Task: estimate the SevenNet-0 (machine-learned potential) result for HgZnSeTe (R3m, #160).
Answer: shear modulus (Hill average) 11.79 GPa, Young's modulus (Hill average) 32.19 GPa, elastic constant C11 53.76 GPa, elastic constant C12 29.66 GPa, elastic constant C13 31.09 GPa and elastic constant C33 72.56 GPa

Task: estimate the WC result for AuNi (P4/mmm).
Answer: magnetic moment 0.2 μB/atom

Experiment gives unstrained InN (wurtzite, P63mc) a band gap of 0.67 eV (300 K).
Q: What does PBE give for B1 InN (in the unit cell of ScN)?
A: The calculated smallest direct gap is 1.741 eV.

Q: What does PBEsol give for NiCo5Fe6 (Pmmm, #47)?
A: The magnetic moment is 2.1 μB/atom.

Q: What does PW91 give for PtAg3 (Pm-3m, #221) ((001) in-plane biaxial strain of +0.75%)?
A: The volume is 17 Å³/atom.

Task: estimate the PBE+D3(BJ) result for GaIn3TeSe3 (P3m1, #156) (under +1.5% shear between [11-20] and [1-100]).
Answer: energy relative to the unstrained cell 0.451 meV/atom and shear stress 0.325 GPa

Task: estimate the PET-OMAD-S (machine-learned potential) result for a 2D form of Sb2TaNbS8 (biaxial in-plane strain ε = +0.5%).
Answer: lowest optical phonon at the zone centre (negative if imaginary) 17.48 cm⁻¹

Task: estimate the PBE result for Zn2NiPd (Pmmm, #47).
Answer: volume 13 Å³/atom

Q: What does r2SCAN give for Mg3ZnCd2S3Se3 (Cm) (+1.5% uniaxial strain along [010])?
A: The electron effective mass is 0.19 m_e.

Q: What does HSE06@PBE give for TaAlCa2O6 (I4/m, #87) (pressurized to 4 GPa)?
A: The calculated band gap is 6.0 eV.

Q: What does PBE give for CdTe ((110) in-plane biaxial strain of -0.5%)?
A: The lowest optical phonon at the zone centre (negative if imaginary) is 136.7 cm⁻¹.

Q: What does PBE give for Pt4Ni2CuAgAl8 (Imm2) (+1% biaxial strain in the (001) plane)?
A: The longest distance from Al to its first shell of neighbours is 3.271 Å and the strain normal to the (001) plane is -1.556 %.

Q: What does PBE give for AlScB4 (Pmmm, #47)?
A: The formation energy is -0.4 eV/atom.

Q: What does PBEsol give for a 2D form of GeS (uniaxial strain of +1.6% in the sheet plane, transverse to the shortest primitive vector) (remark: doubtful)?
A: The lattice constant b is 4.073 Å.

Task: estimate the r2SCAN result for SnGeSi2O8 (Imm2, #44) (pressurized to 5 GPa).
Answer: hole mass (harmonic mean over directions) 1.319 m_e

Experimentally, unstrained SnO2 (P42/mnm) has a volume of 11.91 Å³/atom (diffraction).
Task: estimate the PBEsol result for tetragonal rutile SnO2 ((001) in-plane biaxial strain of +1%).
Answer: volume 12 Å³/atom

Experimentally, unstrained BeLiAs (P4/nmm) has a = 3.749, c = 6.219 Å (diffraction). Experimentally, unstrained BeLiAs (ZrSiS type, P4/nmm) has a density of 3.41 g/cm³ (single crystal).
Q: What does PBE give for BeLiAs (P4/nmm, #129) ((110) in-plane biaxial strain of +2.25%)?
A: The lattice constant a is 3.751 Å, the lattice constant c is 6.338 Å, the density is 3.387 g/cm³, the mean distance to the nearest neighbour is 2.466 Å, the shortest distance from Li to its first shell of neighbours is 2.715 Å and the longest distance from Li to its first shell of neighbours is 2.893 Å.

In experiments on unstrained LaSb (Fm-3m), the volume is 34.35 Å³/atom (diffraction).
Q: What does revPBE+D3(BJ)-ATM give for rock-salt LaSb (Fm-3m) (+1% biaxial strain in the (001) plane)?
A: The volume is 34 Å³/atom.

Q: What does PBEsol give for Zn2SnO4 (I-42d)?
A: The formation energy is -1.5 eV/atom.

Task: estimate the PET-OMat-S (machine-learned potential) result for HgCu2Ni (P4/mmm, #123) (remark: without LO-TO splitting).
Answer: highest zone-center phonon 211 cm-1

Task: estimate the PBEsol result for ReWPb2O6 (Fm-3m, #225).
Answer: density 11.58 g/cm³, mean distance to the nearest neighbour 2.143 Å, lattice constant a 7.963 Å and mean distance from the Pb site to its 12 nearest neighbours 2.816 Å

When AlP (zincblende, F-43m) is measured, the density is 2.401 g/cm³.
Task: estimate the PBEsol result for wurtzite AlP (P63mc).
Answer: lattice constant a 3.862 Å, lattice constant c 6.339 Å, density 2.351 g/cm³, mean distance to the nearest neighbour 2.367 Å, shortest distance from Al to its first shell of neighbours 2.367 Å and longest distance from Al to its first shell of neighbours 2.376 Å

Task: estimate the PBE result for Pd4SiGe3 (Pm, #6) (in the unit cell of Ni4SiGe3).
Answer: mean distance to the nearest neighbour 2.394 Å and mean distance from the Pd site to its 10 nearest neighbours 2.568 Å

Q: What does LDA give for GeSi2S (Cm, #8) (pressurized to 1.5 GPa)?
A: The density of states within about 0.4 eV of the Fermi level is 0.203 states/eV per atom.